Computed values

1. tetragonal Ta$_{2}$LiNaO$_{6}$ (space group P4/mmm, #123): GGA-PBEsol (remark: without LO-TO splitting) top zone-centre optical mode 952 1/cm
2. tetragonal ZrAlCN (space group P4/mmm, #123), (001) plane strained biaxially by +1.5%: r²SCAN V/N 11.4 A^3/atom
3. hafnium(IV) sulfide, sheet: r2SCAN+rVV10 calculated minimum direct energy gap 2.430 eV
4. monoclinic WTaZrSi$_{6}$ (space group P2, #3): GGA-PBE D(E) averaged from about 0.2 eV below to about 0.2 eV above E$_{F}$ 0.303 states/eV per atom
5. orthorhombic VHf$_{4}$Ta$_{3}$Si$_{8}$ (space group Pmm2, #25): r2SCAN+D3(BJ) D(E) averaged from about 0.4 eV below to about 0.4 eV above E$_{F}$ 0.450 states/eV per atom
6. NaCl-type potassium hydride: GGA-PBE V/N 23.1 A^3/atom [experiment: volume = 23.15 Å³/atom (diffraction)]
7. monoclinic Lu$_{2}$La$_{2}$N$_{3}$F$_{3}$ (space group Pm, #6), (001) plane strained biaxially by +1%: r²SCAN V/N 15.9 A^3/atom
8. fcc metallic silver: GGA-PBEsol mean Fermi speed 14.17 10⁵ m/s, direction-averaged ω$_{p}$ 9.208 eV, bulk resistivity × MFP, directional mean 8.333 10⁻¹⁶ Ω m² [experiment: plasma energy = 9.1 eV (Drude, interband term separate)]
9. orthorhombic MoW (space group Cmme, #67), (010) plane strained biaxially by -1%: GGA-PBE D(E) averaged from about 0.2 eV below to about 0.2 eV above E$_{F}$ 0.548 states/eV per atom, mean Fermi speed 7.220 10⁵ m/s, strain energy per atom 4.817 meV per atom, direction-averaged in-plane stress σ$_{ip}$ (positive for tension) -4.944 GPa
10. α-titanium, [1$\bar{1}$00] axis strained uniaxially by +0.5%: LDA (remark: doubtful) mean Fermi speed 2.541 10⁵ m/s
11. trigonal AlInP$_{2}$ (space group P3m1, #156): GGA-PBEsol hole effective mass m$_{h}$* harmonically averaged over directions 0.295 m_0
12. orthorhombic AlNb (space group Cmmm, #65): revTPSS D(E) averaged from about 0.2 eV below to about 0.2 eV above E$_{F}$ 0.444 states/eV per atom
13. rhombohedral Bi$_{2}$CoGeO$_{6}$ (space group R3, #146), (0001) in-plane biaxial strain of -2.25%, no out-of-plane cell relaxation: LDA+U D(E) averaged from about 0.2 eV below to about 0.2 eV above E$_{F}$ 0.473 states/eV per atom, spin polarization near the Fermi level -100 %, largest atomic spin magnetic moment 2.581 μB
14. ZrBeSi (space group P63/mmc), -1.5% biaxial strain in the (10-10) plane: revTPSS V/N 14.0 A^3/atom
15. tetragonal VHf$_{3}$O$_{8}$ (space group P$\bar{4}$m2, #115): r²SCAN (remark: doubtful: it includes the strain energy of another functional's geometry) formation energy -3.47 eV per atom
16. rhombohedral SbFeO$_{3}$ (space group R3c, #161), (0001) in-plane biaxial strain of +1%, no out-of-plane cell relaxation: LDA+U magnetization M 0.00 μ_B/atom
17. GeIn$_{2}$Te$_{4}$, sheet, under an in-plane biaxial strain of -0.75%: WC E$_{vac}$ − E$_{F}$ 4.99 eV
18. cubic strontium titanium oxide (space group Pm$\bar{3}$m, #221): HSE calculated band-gap energy 3.25 eV [experiment: band gap = 3.2 eV (298 K)]
19. monoclinic SnGeSeTe (space group Pm, #6), under 1 GPa: GW (G0W0@PBE) calculated band-gap energy 0.27 eV
20. Co4N (space group Pm-3m), +0.8% uniaxial strain along [111]: LDA D(E) averaged from about 0.2 eV below to about 0.2 eV above E$_{F}$ 1.393 states/eV per atom, spin polarization near the Fermi level -72.99 %, largest atomic spin magnetic moment 1.848 μB [experiment: Co4N (Pm-3m): ordered moment = 1.48 μB (film, for Co, 300 K, XMCD)]
21. tetragonal tantalum tetratelluride (space group P4/mcc, #124): r²SCAN (remark: doubtful: it includes the strain energy of another functional's geometry) formation energy -0.28 eV per atom
22. orthorhombic TaVSr$_{4}$O$_{8}$ (space group Cmmm, #65): PBE+U largest atomic spin magnetic moment 1.820 μB
23. zincblende cadmium(II) telluride (space group F$\bar{4}$3m, #216), (001) plane strained biaxially by +2.4%: GW (G0W0@LDA) calculated minimum direct energy gap 0.977 eV [experiment: unstrained CdTe (F-43m): band gap = 1.45 eV (bulk)]
24. 1T-stannic selenide (space group P$\bar{3}$m1, #164), [1$\bar{1}$00]–[0001] shear strain: +5.4%: r2SCAN+D3(BJ) (remark: without LO-TO splitting) top zone-centre optical mode 251 1/cm